Crystal & Space group & System & Method & Result & experiment \\
\hline
BaCuSO & Pmmm & -1.5% uniaxial strain along [001] & DFT (PBEsol) & density of states within about 0.2 eV of the Fermi level 0.385 states/eV per atom; mean Fermi velocity 4.561 10⁵ m/s & - \\
tetragonal diiron boride & I4/mcm & under an applied pressure of 1.5 GPa & rSCAN & density of states within about 0.2 eV of the Fermi level 0.440 states/eV per atom; spin polarisation near the Fermi level -56.47 %; largest spin moment on one atom 2.479 μB & Fe2B (tetragonal CuAl2-type, I4/mcm) at ambient pressure: ordered moment 1.9 μB (for Fe) \\
cubic AgIr & Pm$\bar{3}$m & - & HSE06 hybrid DFT & density of states within about 0.2 eV of the Fermi level 1.468 states/eV per atom; mean Fermi velocity 4.012 10⁵ m/s & - \\
La2PdCuO6 & R-3 & - & r2SCAN+rVV10 & density of states within about 0.2 eV of the Fermi level 0.403 states/eV per atom & - \\
tetragonal AlMgPt$_{2}$ & P4/mmm & under uniaxial strain of +1% in the [001] direction & sX-LDA & density of states within about 0.2 eV of the Fermi level 0.290 states/eV per atom; mean Fermi velocity 7.846 10⁵ m/s & - \\
LaAg2Zn & C2/c & - & r2SCAN meta-GGA & density of states within about 0.2 eV of the Fermi level 0.467 states/eV per atom & - \\
tetragonal CrPtRh$_{6}$ & P4/mmm & - & r2SCAN meta-GGA & density of states within about 0.2 eV of the Fermi level 1.036 states/eV per atom; spin polarisation near the Fermi level 21.10 %; shear modulus (Hill average) 145.9 GPa; Young's modulus (Hill average) 366.4 GPa; elastic constant C11 391.2 GPa; elastic constant C12 188.9 GPa & - \\
trigonal CTaTe$_{2}$V & P3m1 & same cell size and shape as VTaCSe$_{2}$ & r2SCAN+D3(BJ) & density of states within about 0.2 eV of the Fermi level 0.324 states/eV per atom & - \\